DFT results

crystal, symmetry, case, method, remark, volume [Å³/atom], measured
C14 Mn2Ta, -, -, PBE, -, 13, volume = 13.26 Å³/atom (diffraction)
rhombohedral Ti2FeMnO6, No. 146, under an applied pressure of 4.5 GPa, r2SCAN, -, 10, -
monoclinic MoCr7N8, No. 8, "(001) biaxial strain, ε = -0.75%", PBE, doubtful, 8, -
tetragonal VTi3O8, No. 115, uniaxial strain ∥ [001]: +1.6%, PBE, -, 12, -
K2PbF6, Fm-3m, -, PBE, -, 19, -
monoclinic Ag7InO4, No. 10, -, PBEsol, -, 18, -
CsAlSiO4, Pnc2, -, LDA, -, 15, CsAlSiO4 (Pna21): volume = 16.22 Å³/atom (diffraction)
orthorhombic ordered GaP0.75As0.25, No. 38, -, PET-MAD-S 1.6 (machine-learned potential), -, 21, -
orthorhombic CSi7, No. 25, under an applied pressure of 2 GPa, WC, -, 17, -
trigonal AlKTe2, No. 156, -, PBEsol, -, 38, -
rhombohedral ordered Ge1.5Si1.5N4, No. 166, "(0001) biaxial strain, ε = +0.5%", SevenNet-0 (machine-learned potential), -, 9, -
cubic CoTi, No. 221, "(001) biaxial strain, ε = -1.5%", r2SCAN, -, 13, -
monoclinic Ga6PAs5, No. 8, -, PBE, -, 23, -
rhombohedral ordered In0.5Al0.5Sb, No. 160, -, PET-OMat-S (machine-learned potential), -, 33, -
YScIn2N4, Fmmm, +3% uniaxial strain along [010], PET-OMat-S (machine-learned potential), -, 13, -
hexagonal VTi, No. 187, -, PBEsol, -, 15, -